DFT results

[r²SCAN] L12 Mn3Ge (space group Pm-3m): DOS near EF (about ±0.2 eV) = 0.610 states/eV per atom, average electron speed at the Fermi level = 2.890 10⁵ m/s, spin polarization near the Fermi level = -42.61 %, highest spin magnetic moment among all atomic sites = 3.244 μB [experiment: ordered moment 0.87 μB (powder, for Mn, saturation magnetisation per Mn)]
[PBEsol] BaAu2Ge2 (space group I4/mmm): DOS near EF (about ±0.2 eV) = 0.369 states/eV per atom, Drude ħω_p (rms average over x, y and z) = 5.183 eV, ab-plane unscreened plasma frequency = 4.924 eV, unscreened plasma frequency along c = 5.666 eV, direction-averaged ρλ = 14.90 10⁻¹⁶ Ω m², in-plane ρ0 × λ (⊥ c) = 15.83 10⁻¹⁶ Ω m²
[HSE06] Hf2Nb2CN3 (space group P-3m1): DOS near EF (about ±0.2 eV) = 0.236 states/eV per atom, modulus of rigidity (Hill average) = 176.3 GPa, polycrystalline Young's modulus (Hill) = 441.7 GPa, stiffness matrix element C11 = 570.6 GPa, stiffness matrix element C12 = 175.8 GPa, stiffness matrix element C13 = 134.6 GPa
[PBEsol] TaAgZnIn (space group P4mm): DOS near EF (about ±0.2 eV) = 0.309 states/eV per atom, average electron speed at the Fermi level = 5.657 10⁵ m/s, modulus of rigidity (Hill average) = 46.75 GPa, polycrystalline Young's modulus (Hill) = 125.3 GPa, stiffness matrix element C11 = 220.9 GPa, stiffness matrix element C12 = 74.75 GPa
[optB88-vdW] Sc2Sn (space group P63/mmc), constrained to the Ti2Sn lattice: DOS near EF (about ±0.2 eV) = 1.290 states/eV per atom
[r²SCAN] β-Cr2N (space group P-31m): DOS near EF (about ±0.2 eV) = 0.974 states/eV per atom
[LDA] Ag5Cu3 (space group P4/mmm), -0.75% strain applied along the [110] axis: DOS near EF (about ±0.2 eV) = 0.273 states/eV per atom
[HSE06] Ti4Si3Ge (space group C2/m): DOS near EF (about ±0.2 eV) = 0.381 states/eV per atom